trigonal Mg3CdS2Se2 (P3m1), at 8 GPa
functional: r2SCAN
mean atomic volume: 22.3 Å³/atom

monoclinic hafnium titanium oxide HfTiO4 (P2_1)
functional: PBEsol
mean atomic volume: 10.1 Å³/atom

tetragonal tin lead germanide SnPb4Ge5 (I-4m2)
functional: SevenNet-0 (machine-learned potential)
mean atomic volume: 33.1 Å³/atom

β-quartz GeO2
functional: rigid-ion Morse (force field)
mean atomic volume: 17.1 Å³/atom
expt.: GeO2 (P42/mnm): volume = 9.20 Å³/atom (diffraction)